Calculated properties

crystal & symmetry & theory & cell volume per atom [Å³/atom] & measured \\
\hline
CaTm$_5$MgS$_8$ & Immm & GGA-PBEsol & 20.4 & - \\
SrO2 & C2/c & r2SCAN+rVV10 & 14.6 & SrO2 (I4/mmm): volume = 13.76 Å³/atom (diffraction) \\
MoFe$_2$B$_2$ & P4/mbm & r2SCAN meta-GGA & 9.8 & - \\
Y$_2$W$_3$O$_{12}$ & P$\bar{1}$ & r2SCAN0 & 16.3 & - \\
Hf5CN4 & I4/m & r2SCAN meta-GGA & 11.8 & - \\
MgTiN$_2$ & Fd$\bar{3}$m & r2SCAN meta-GGA & 9.7 & - \\
KZr$_2$Ni$_2$Bi$_2$Sb & P3m1 & r2SCAN meta-GGA & 25.1 & - \\
Ga$_4$ON$_3$ & P$\bar{4}$3m & r2SCAN meta-GGA & 11.9 & - \\